{"formula": "Li3AsO4", "sg": "Pmn21", "case": "N substituting for O (site 3 of 3), 1 in 16", "xc": "DFT-PBE", "theoretical maximum bandgap in the neighbourhood of the Fermi energy [eV]": 2.809, "theoretical HOMO-LUMO energy gap ΔEHL [eV]": 0.679}
{"formula": "Y6ScGaN8", "sg": "C2/m", "case": "neutral Ga-on-Y antisite (site 3 of 3), 32-atom cell", "xc": "B3LYP", "theoretical maximum bandgap in the neighbourhood of the Fermi energy [eV]": 2.151, "theoretical HOMO-LUMO energy gap ΔEHL [eV]": 2.151}
{"formula": "orthorhombic cadmium diphosphide", "case": "neutral Cd vacancy defect (Vac_Cd), calculated in a cell of 24 atoms", "xc": "hybrid DFT (HSE06)", "theoretical maximum bandgap in the neighbourhood of the Fermi energy [eV]": 1.846, "theoretical HOMO-LUMO energy gap ΔEHL [eV]": 0.000, "experiment": "undoped CdP2 (phase not stated): band gap 2.02 eV"}
{"formula": "cadmium telluride (CdTe)", "sg": "P3m1, #156", "case": "As replacing Te (As_Te), 1-in-18 replacement", "xc": "DFT-PBEsol", "theoretical maximum bandgap in the neighbourhood of the Fermi energy [eV]": 0.645, "theoretical HOMO-LUMO energy gap ΔEHL [eV]": 0.000, "experiment": "undoped CdTe (sphalerite, F-43m): band gap 1.5 eV (at Γ)"}
{"formula": "GeSi11", "sg": "P1, #1", "case": "B replacing Si (B_Si) (site 4 of 6), 1-in-33 replacement", "xc": "SCAN", "remark": "doubtful: the k-points may have missed a band edge, or a crossing of bands", "theoretical maximum bandgap in the neighbourhood of the Fermi energy [eV]": 0.708, "theoretical HOMO-LUMO energy gap ΔEHL [eV]": 0.000}
{"formula": "GeSi4C5", "sg": "P3m1", "case": "Al substituting for Ge, 1 in 4", "xc": "GFN1-xTB (tight binding)", "theoretical maximum bandgap in the neighbourhood of the Fermi energy [eV]": 1.894, "theoretical HOMO-LUMO energy gap ΔEHL [eV]": 0.000}
{"formula": "SnSi4C5", "sg": "R3m", "case": "P substituting for Si (site 2 of 4), 1 in 12", "xc": "DFT-PBE", "remark": "doubtful: the moment doesn't fit the electron count, so bands are partly filled on this k-mesh", "theoretical maximum bandgap in the neighbourhood of the Fermi energy [eV]": 0.537, "theoretical HOMO-LUMO energy gap ΔEHL [eV]": 0.000}
{"formula": "platinum(II) iodide (PtI2)", "sg": "P-1, #2", "xc": "DFT-PBE", "theoretical maximum bandgap in the neighbourhood of the Fermi energy [eV]": 1.047, "theoretical HOMO-LUMO energy gap ΔEHL [eV]": 1.047}
{"formula": "GeSi3O8", "sg": "C2, #5", "case": "Ag replacing Si (Ag_Si) (site 2 of 2), 1-in-6 replacement", "xc": "DFT-PBE", "theoretical maximum bandgap in the neighbourhood of the Fermi energy [eV]": 2.355, "theoretical HOMO-LUMO energy gap ΔEHL [eV]": 0.000}
{"formula": "wolframite InTaO4", "sg": "P2/c", "case": "neutral In vacancy, 24-atom cell", "xc": "DFT-PBE", "theoretical maximum bandgap in the neighbourhood of the Fermi energy [eV]": 2.974, "theoretical HOMO-LUMO energy gap ΔEHL [eV]": 0.000}
{"formula": "manganese thiochromite (MnCr2S4)", "sg": "I41/amd, #141", "xc": "hybrid DFT (HSE06)", "theoretical maximum bandgap in the neighbourhood of the Fermi energy [eV]": 1.050, "theoretical HOMO-LUMO energy gap ΔEHL [eV]": 1.050, "largest local magnetic moment (spin contribution) [μB]": 4.263, "experiment": "MnCr2S4 (Fd-3m): ordered moment 4.7 μB (powder, for Mn, 4.2 K, neutron diffraction)"}
{"formula": "Al5GaN6", "sg": "Cm, #8", "xc": "hybrid DFT (HSE06)", "theoretical maximum bandgap in the neighbourhood of the Fermi energy [eV]": 4.897, "theoretical HOMO-LUMO energy gap ΔEHL [eV]": 4.897}
{"formula": "Ba3HfTi2O9", "sg": "Pmm2", "case": "Cl substituting for O (site 5 of 6), 1 in 18", "xc": "DFT-PBEsol", "theoretical maximum bandgap in the neighbourhood of the Fermi energy [eV]": 2.279, "theoretical HOMO-LUMO energy gap ΔEHL [eV]": 0.000}
{"formula": "Cd2MgSe3", "sg": "P3m1, #156", "case": "As replacing Se (As_Se) (site 2 of 6), 1-in-18 replacement", "xc": "hybrid DFT (HSE06)", "remark": "doubtful", "theoretical maximum bandgap in the neighbourhood of the Fermi energy [eV]": 1.432, "total spin magnetic moment of the cell [μB]": 0.000, "largest local magnetic moment (spin contribution) [μB]": 0.000}
{"formula": "WMoS4", "sg": "P-6m2, #187", "xc": "HSE06@PBE", "theoretical maximum bandgap in the neighbourhood of the Fermi energy [eV]": 1.333, "theoretical HOMO-LUMO energy gap ΔEHL [eV]": 1.333, "experiment": "WMoS4 (alloy, P63/mmc): band gap 1.4 eV (photoluminescence at ambient conditions)"}
{"formula": "SnGe2Si3N8", "sg": "Pm, #6", "xc": "DFT (LDA)", "theoretical maximum bandgap in the neighbourhood of the Fermi energy [eV]": 2.502, "theoretical HOMO-LUMO energy gap ΔEHL [eV]": 2.502}